| Formula | Space group | Functional | Remark | Enthalpy of formation [eV atom⁻¹] | measured |
|---|---|---|---|---|---|
| orthorhombic Pb8CdAu | C222, no. 21 | PET-OMat-S (machine-learned potential) | - | 0.0 | - |
| monoclinic AlGa2In3P6 | Cm, no. 8 | r2SCAN meta-GGA | - | -0.5 | - |
| tetragonal Sn2LaNaO6 | P4/mmm, no. 123 | DFT-LDA | doubtful: it includes the strain energy of another functional's geometry | -2.4 | - |
| tetragonal HfTiCN | P4/mmm, no. 123 | WC | - | -1.5 | - |
| GeSi2O6 | C2 | AM05 | doubtful: it includes the strain energy of another functional's geometry | -2.4 | - |
| K6Cr2O7 | P21/c | PBE+U | - | -1.9 | - |
| orthorhombic TaTiN2O | Fmmm, no. 69 | DFT (PBEsol) | - | -1.3 | - |
| monoclinic AlIn5P6 | Pm, no. 6 | DFT (PBE) | - | -0.3 | - |
| rhombohedral As2SeTe2 | R-3m, no. 166 | PET-OMat-S+D3(BJ) (machine-learned potential) | - | -0.1 | - |
| tetragonal ZrPbO3 | P4mm, no. 99 | DFT (PBEsol) | - | -2.5 | - |
| Ga4NPAs2 | Aem2 | PET-OMAD-S+D3(BJ) (machine-learned potential) | - | -0.3 | - |
| CsInSe | Cmcm | MACE-MPA-0 (machine-learned potential) | - | -0.4 | - |
| trigonal MoWSe4 | P-3m1, no. 164 | r2SCAN+rVV10 | doubtful: it includes the strain energy of another functional's geometry | -0.7 | - |
| wurtzite BP | - | DFT-LDA | - | -0.5 | BP (F-43m): formation enthalpy = -115.5 kJ/mol (298 K, fluorine combustion calorimetry) |
| orthorhombic Co5Sc2B4 | Pbam, no. 55 | DFT (PBE) | - | -0.4 | - |
| monoclinic Mg2GeSiO6 | Cc, no. 9 | AM05 | doubtful: it includes the strain energy of another functional's geometry | -2.4 | - |